## GeSn3TeSe3 (space group Imma), Imma order with 50% unlike pairs
PET-OMAD-S (machine-learned potential) results
volume: 26 Å³/atom

## Pd2Ni2In2BiSb (space group Pm)
PBEsol results
energy of formation: -0.3 eV/atom

## Ba2MnMoO6 (space group I4/m), on the lattice of Sr2MnMoO6
MS0 results
remark: doubtful
density of states within about 0.2 eV of the Fermi level: 0.229 states/eV per atom
spin polarisation near the Fermi level: -99.98 %
largest spin moment on one atom: 1.946 μB
lab value: unstrained Ba2MnMoO6 (cubic rock-salt-ordered double perovskite, Fm-3m): ordered moment = 4.04 μB (powder, for Mn, neutron diffraction)

## ordered RuIn0.2Al0.8 (space group P4/mmm)
LDA results
density of states within about 0.2 eV of the Fermi level: 0.863 states/eV per atom

## VHfCN (space group R3m), +1.5% uniaxial strain along [1-100], other dimensions held
rev-vdW-DF2 results
theoretical band gap: 0.0 eV

## CoCu4 (space group P42/m), on the lattice of PdCu4
PBEsol results
mean distance to the nearest neighbour: 2.499 Å
mean distance from the Co site to its 12 nearest neighbours: 2.568 Å

## Pb2CdSnSe4 (space group R-3m)
HSE06 results
volume: 27 Å³/atom

## Zr6Zn7 (space group R-3m)
MACE-MPA-0 (machine-learned potential) results
shear modulus (Hill average): 41.51 GPa
Young's modulus (Hill average): 108.2 GPa
elastic constant C11: 153.6 GPa
elastic constant C12: 67.24 GPa
elastic constant C13: 65.66 GPa
elastic constant C33: 124.4 GPa

## InGaAlS3 (space group Cm)
rev-vdW-DF2 results
hole mass (harmonic mean over directions): 0.966 m_e

## Cs2MoOBr5 (space group I4mm)
ωB97X results
theoretical band gap: 7.2 eV

## TaCu5 (space group C2/m)
r2SCAN+rVV10 results
theoretical band gap: 0.0 eV

## CsHg2GaTe4 (space group I222)
PBEsol results
remark: without LO-TO splitting
top optical phonon: 207 cm-1

## yttrium aluminum oxide (Y3AlO6) (space group R3), at 3 GPa
AM05 results
remark: doubtful
hole mass (harmonic mean over directions): 2.093 m_e

## Zr4S6SeTe (space group P3m1)
rev-vdW-DF2 results
energy of formation: -1.6 eV/atom

## AgCuS2 (space group P21/c)
PBEsol results
energy of formation: -0.1 eV/atom

## Co-Cu-Al compound Co2Cu2Al3 (space group I4mm)
PBEsol results
net moment: 0.0 μB/atom

## iron silicide (Fe5Si7) (space group I4mm), -3% biaxial strain in the (001) plane, other dimensions held
SevenNet-l3i5 (machine-learned potential) results
energy relative to the unstrained cell: 33.15 meV/atom
mean in-plane stress, positive in tension: -15.60 GPa

## copper manganese tin sulfide (Cu2MnSnS4) (space group Fmm2)
HSE06 results
net moment: 0.0 μB/atom
lab value: Cu2MnSnS4 (I-42m): saturation moment per atom = 0.5875 μB (in a saturating field, 1.4 K, vibrating-sample magnetometry)

## L12 Pt3In (space group Pm-3m), +0.8% uniaxial strain along [110]
OFR2 results
volume: 16 Å³/atom
lab value: unstrained Pt3In (Pm-3m): volume = 15.86 Å³/atom (diffraction)

## Mg-Au-Sn compound MgAuSn2 (space group Cmcm)
r2SCAN results
density of states within about 0.2 eV of the Fermi level: 0.389 states/eV per atom

## indium titanium sulfide (In2TiS3) (space group P2_1/m)
rev-vdW-DF2 results
volume: 22 Å³/atom

## WRu4 (space group I4/m)
r2SCAN results
bulk modulus: 328 GPa

## Hg3SSe2 (space group P3m1)
TM results
remark: doubtful: it includes the strain energy of another functional's geometry
energy of formation: -0.1 eV/atom

## Ca-Co-Ni-Pb compound CaCoNiPb2 (space group P4_2/mmc)
MACE-MPA-0 (machine-learned potential) results
lowest optical phonon at the zone centre (negative if imaginary): -38.61 cm⁻¹

## potassium scandium hydride (K2ScH5) (space group P4/mmm), on the lattice of K2AlH5
DSH results
theoretical band gap: 5.0 eV

## BaRhO6I (space group P312), at 10 GPa
r2SCAN results
remark: doubtful: two programs disagree under PBEsol
mean electron mass: 1.20 m_e

## C6H6N2O4Se (space group Cc)
AK13 results
theoretical band gap: 3.2 eV

## C7H7ClO4 (space group P-1)
LDA results
remark: doubtful: it includes the strain energy of another functional's geometry
energy of formation: -0.6 eV/atom

## IrSnTe4 (space group C2)
PET-MAD-S 1.6 (machine-learned potential) results
energy of formation: -0.2 eV/atom

## Hf3Sn2S3Se7 (space group P3m1)
r2SCAN+rVV10 results
lattice constant a: 3.742 Å
lattice constant c: 30.75 Å
density: 6.334 g/cm³
mean distance to the nearest neighbour: 2.632 Å

## Pd-Cu-In compound Pd4CuIn5 (space group P3m1), +1% biaxial strain in the (0001) plane
PBEsol results
density of states within about 0.2 eV of the Fermi level: 0.431 states/eV per atom
energy relative to the unstrained cell: 0.818 meV/atom
mean in-plane stress, positive in tension: 0.819 GPa

## NiTa2Cl12 (space group P-1), -3.6% uniaxial strain along [100]
LDA results
net moment: 0.1 μB/atom